With TM, we obtain for HfPt₂ [Fmmm] a D(E) averaged from about 0.4 eV below to about 0.4 eV above EF of 0.622 states/eV per atom.

Calculations on MnPt3Ga2 [P-3m1] with r2SCAN+SOC (remark: not the ground state) yield a net magnetic moment μ of 0.71 μ_B/atom.

Calculations on BaAl₂ [Fd-3m] with DFT-r2SCAN yield a density of 4.122 g/cc, a mean nearest-neighbour distance of 3.182 Å, an a-axis length of 8.511 Å and an avg. NN distance at the Al site (6 neighbors) of 3.009 Å. When it is measured, a = 8.702 Å.

With r2SCAN+SOC, we obtain for CaIn₂Zn₃ [P4/mmm] a volume of 21.3 Å3/atom.